DFT results

Mg<sub>3</sub>VO<sub>4</sub> in P2/c, #13
functional: HISS
net moment: 0.00 μB per atom

Pd<sub>9</sub>Mg<sub>2</sub>Zn in P-3m1, #164
functional: r2SCAN meta-GGA
density of states within about 0.4 eV of the Fermi level: 0.799 states/eV per atom
highest zone-centre vibration of the computed cell: 259.1 cm⁻¹
energy of mixing from Pd3Zn and Pd3Mg in the Pm-3m structure: 1.991 meV/atom

MgBi<sub>2</sub>HfO<sub>6</sub> in R3, #146
functional: DFT (PBEsol)
mean electron mass: 0.70 electron masses

SiBr<sub>2</sub>Cl in C2/m, #12, at a pressure of 2 GPa
functional: rVV10
lowest optical phonon at the zone centre (negative if imaginary): 33.87 cm⁻¹

HgZn<sub>7</sub>S<sub>6</sub>Te<sub>2</sub> in P3m1, #156
functional: r2SCAN meta-GGA
energy of formation: -0.73 eV per atom

Zr8CuRuRh2 in I4/mmm
functional: vdW-DF3-opt2
density of states within about 0.4 eV of the Fermi level: 0.790 states/eV per atom
energy of mixing from Zr4RuRh and Zr4CuRh in the P4/mmm structure: 1.079 meV/atom

YMnRuGe2 in F222
functional: DFT (PBEsol)
net moment: 0.54 μB per atom

ZrV<sub>3</sub>C<sub>4</sub> in Pmm2, #25
functional: HSE06 hybrid DFT
remark: without LO-TO splitting
top optical phonon: 736 cm⁻¹

Ba2ZrTiO6 in Fm-3m
functional: r2SCAN+D3(BJ)-ATM
volume: 13.6 Å³ per atom

ZrS in P-62m
functional: BLYP
lowest optical phonon at the zone centre (negative if imaginary): 88.48 cm⁻¹

AgGaS<sub>2</sub> (silver thiogallate) in R-3m, #166
functional: r2SCAN meta-GGA
volume: 20.4 Å³ per atom
experimental value: AgGaS2 (I-42d): volume 21.15 Å³/atom (diffraction)

Hf2PdCu2 in I4/mmm
functional: r2SCAN meta-GGA
energy of formation: -0.28 eV per atom

Ce2PdZnO6 in R-3
functional: DFT (PBEsol)
density: 7.531 g/cm³
mean distance to the nearest neighbour: 2.078 Å
lattice constant a: 5.687 Å
lattice constant c: 12.94 Å
mean distance from the Ce site to its 3 nearest neighbours: 2.187 Å

Pd<sub>2</sub>CuSn<sub>2</sub> in P-3m1, #164
functional: BEEF-vdW
remark: without LO-TO splitting
top optical phonon: 168 cm⁻¹

VFe in Pm-3m
functional: DFT-LDA
remark: without LO-TO splitting
top optical phonon: 196 cm⁻¹

La<sub>3</sub>CuN in P4/mmm, #123
functional: WC
volume: 22.7 Å³ per atom

InAl<sub>4</sub>P<sub>5</sub> in Imm2, #44, +4.5% [100]/[001] shear strain
functional: r2SCAN meta-GGA
energy relative to the unstrained cell: 8.368 meV/atom
shear stress: 2.775 GPa

Hf<sub>4</sub>GaPb in I422, #97
functional: DFT (PBEsol)
volume: 20.8 Å³ per atom

Sb<sub>2</sub>CrO<sub>2</sub>Te<sub>3</sub> in I4/mmm, #139
functional: r2SCAN meta-GGA
remark: without LO-TO splitting
top optical phonon: 347 cm⁻¹

Hf<sub>6</sub>N<sub>2</sub>O in P-31m, #162, in the unit cell of Ti<sub>6</sub>N<sub>2</sub>O
functional: WC
density of states within about 0.2 eV of the Fermi level: 0.642 states/eV per atom

CaCdSi in P6<sub>3</sub>/mmc, #194
functional: DFT (PBEsol)
remark: without LO-TO splitting
top optical phonon: 293 cm⁻¹

CaLiP in P6<sub>3</sub>/mmc, #194
functional: rev-vdW-DF2
elastic Debye temperature: 542.9 K

SiC (silicon carbide) in P-6m2, #187, at a pressure of 3 GPa
functional: r2SCAN0
calculated band gap: 3.08 eV
experimental value: SiC (6H, P63mc) at ambient pressure: band gap 3.0 eV (UV-Vis-NIR transmission)

B3 beryllium telluride, ε_[001] = -1.5%, uniaxial
functional: DFT-LDA
calculated smallest direct gap: 3.554 eV
experimental value: unstrained BeTe (zinc blende, F-43m): smallest direct gap 4.1 eV (300 K, optical reflection)